Calculated properties

Q: What does DFT-PBEsol give for orthorhombic NbW₅Mo (Fmm2)?
A: The θ_D from elastic constants is 379.7 K.

Q: What does DFT-PBEsol give for InAl4P4Sb (R3m) (+3% biaxial strain in the (0001) plane)?
A: The average electron effective mass is 0.37 m0.

Task: estimate the DFT-PBEsol result for cubic Cu₆SnO₈ (Fm-3m) (at p = 3 GPa).
Answer: electronic density of states near the Fermi level (within about 0.4 eV) 0.430 states/eV per atom

Task: estimate the DFT (r2SCAN) result for tetragonal Ga₅SiTe₄ (I4/m).
Answer: volume 26.3 Å³ per atom

Q: What does PBEsol+SOC give for trigonal LiSmPd₂P₂ (P-3m1) (uniaxial [1-100] strain of -2.4%)?
A: The electronic density of states near the Fermi level (within about 0.2 eV) is 1.704 states/eV per atom, the maximum site-projected spin moment is 5.269 Bohr magnetons and the maximum absolute local orbital moment is 1.923 Bohr magnetons.

Q: What does r²SCANh give for orthorhombic C₄H₁₆Cl₆N₂Pt (Immm)?
A: The theoretical VBM–CBM gap is 3.41 eV.

Task: estimate the DFT (r2SCAN) result for rhombohedral Mg₂RhCuO₆ (R3) (+3% strain along [11-20], no Poisson relaxation).
Answer: ⟨d_NN⟩ 1.965 angstrom, shortest Rh–X distance (X in the first shell) 1.930 angstrom and longest Rh bond length in the first coordination shell 2.028 angstrom

Task: estimate the SevenNet-l3i5 (machine-learned potential) result for IrCo4Ni3 (C2/m).
Answer: ΔE_f 0.02 eV atom⁻¹

Q: What does hybrid DFT (HSE06) give for tetragonal NbCu (P4/nmm)?
A: The electronic density of states near the Fermi level (within about 0.2 eV) is 0.657 states/eV per atom and the avg. Fermi velocity v_F is 4.566 10⁵ m/s.

Task: estimate the DFT (r2SCAN) result for Cs2KTiF6 (Fm-3m) (-1.5% biaxial strain in the (111) plane).
Answer: volume 18.6 Å³ per atom
Experiment gives unstrained Cs2KTiF6 (Fm-3m) a volume of 18.93 Å³/atom (diffraction).

Q: What does DFT (r2SCAN) give for rhombohedral MnNi₂Al₄ (R-3m) (remark: doubtful)?
A: The volume is 13.5 Å³ per atom.

Task: estimate the DFT (r2SCAN) result for Ba2Sr2Se3Te (I4/mmm) (at 4 GPa).
Answer: direction-averaged hole mass m_h (harmonic mean) 0.415 m0